DFT results

crystal & space group & system & functional & remark & result & measured \\
\hline
Y4TiNi3O12 & P-1 & - & SevenNet-0 (machine-learned potential) & - & average volume per atom 11.3 Å³ per atom & - \\
1T-TaS$_2$ & P$\bar{3}$m1 & 2D slab, 2-layer slab & LDA & - & work function φ 5.35 eV & TaS2 (P-3m1): work function = 5.2 eV \\
cubic InN (110) & - & 7.1 Å thick & GGA-PBE & - & IP 5.25 eV & - \\
Tl3NSeS2 & Cm & - & PET-MAD-S 1.6 (machine-learned potential) & doubtful: it relaxed to a cell whose proportions differ from the given one's by over 8% & G$_{Hill}$ 6.99 GPa; modulus of elasticity (Hill average) 19.03 GPa; largest normal-mode wavenumber at the simulation cell's Brillouin-zone center 659.4 cm⁻¹; mixing enthalpy with respect to R3m Tl$_3$NSe$_3$ and R3m Tl$_3$NS$_3$ -2.866 meV per atom; Hill-averaged Poisson ratio 0.361; polycrystalline longitudinal sound velocity 2.087 km/s & - \\
indium aluminum arsenide (InAl$_2$As$_3$) & Imm2 & (010) facet, 12.4 Å thick & PET-OMat-S (machine-learned potential) & - & surface energy 0.69 J m⁻² & - \\
intermetallic TiAl$_4$ & - & film with its surfaces parallel to the (100) planes, film thickness ~11 Å, {210}-oriented with respect to the parent cubic axes, Ru in place of the outermost Al & AM05 & - & work function φ 4.05 eV & - \\
intermetallic Cu$_3$Al$_2$ (001) & C2/m & 12.9 Å thick & GGA-PBE & - & surface energy 1.37 J m⁻² & - \\
MgHg$_2$SeTe$_2$ (100) & I$\bar{4}$m2 & 4.6 Å thick & PBEsol+D3(BJ) & - & IP 5.47 eV & - \\
wurtzite SiGe & P6$_3$mc & - & GGA-PBE & - & computed widest band gap in the vicinity of the Fermi level 0.446 eV; computed energy of the lowest unoccupied state relative to the highest occupied state 0.446 eV & Si0.5Ge0.5 (alloy, amorphous): optical gap = 1.45 eV (film, hydrogenated a-Si,Ge:H, about 50 at.% Ge, glow discharge, Tauc plot) \\
vacancy-ordered double perovskite SnRb$_2$Cl$_6$ & Fm$\bar{3}$m & neutral Cl-on-Sn antisite defect, simulation box of 36 atoms & rSCAN & - & total spin magnetic moment of the cell 1 Bohr magnetons; maximum site-projected spin moment 0.312 Bohr magnetons & - \\
intermetallic RuAl (001) & P2$_1$3 & 7.1 Å thick & LDA & - & average nearest-neighbor distance 2.458 Å; slab thickness between the outermost nuclei 5.609 Å; shortest interatomic distance 2.423 Å & - \\
Ti4N4SO & Cm & - & AM05 & - & conduction-band effective mass 1.02 mₑ & - \\
niobium molybdenum tantalum sulfide (NbMo$_2$TaS$_8$) & P$\bar{6}$m2 & - & PBE+D3(BJ) & - & cell length a 3.226 Å; cell length c 23.98 Å & - \\
B$_2$NP (11$\bar{2}$0) & P3m1 & 5.8 Å thick & optB88-vdW & - & IP 5.49 eV & - \\
InAlO3 & R3c & - & SevenNet-0+D3(BJ) (machine-learned potential) & - & ΔE$_f$ -2.35 eV per atom & - \\
AuSn3 & P4/mmm & (110) surface, 8.4 Å film & PW91 & doubtful: it includes the strain energy of another functional's geometry & surface energy 0.38 J m⁻² & - \\
Mn & Fm$\bar{3}$m & - & MEAM (force field) & - & average volume per atom 12.5 Å³ per atom & Mn (I-43m): volume = 12.21 Å³/atom (298 K, diffraction) \\
PbSnSSe & Pmm2 & - & optB88-vdW & - & computed energy of the lowest unoccupied state relative to the highest occupied state 0.131 eV & - \\
wolframite-type TaScO$_4$ & - & - & RPBE & - & average volume per atom 12.2 Å³ per atom & - \\
Hg$_2$TeSe & P$\bar{4}$m2 & - & Stillinger-Weber (force field) & - & largest normal-mode wavenumber at the simulation cell's Brillouin-zone center 205.3 cm⁻¹; mixing enthalpy with respect to F$\bar{4}$3m HgSe and F$\bar{4}$3m HgTe 8.210 meV per atom & - \\
C49 TiSi$_2$ (001) & - & 5.3 Å thick & GGA-PBEsol & - & average nearest-neighbor distance 2.475 Å; slab thickness between the outermost nuclei 3.744 Å; shortest interatomic distance 2.372 Å & - \\
beta-quartz GeO2 & P6222 & - & GGA-PBE & doubtful & m$_h$* (harmonic average over directions) 3.574 mₑ & - \\
rock-salt WC & - & - & LDA & - & D(E) averaged from about 0.4 eV below to about 0.4 eV above E$_F$ 0.511 states/eV per atom; largest normal-mode wavenumber at the simulation cell's Brillouin-zone center 549.8 cm⁻¹ & - \\
NiBr2 & - & sheet & r²SCAN+rVV10 & - & maximum site-projected spin moment 1.538 Bohr magnetons & - \\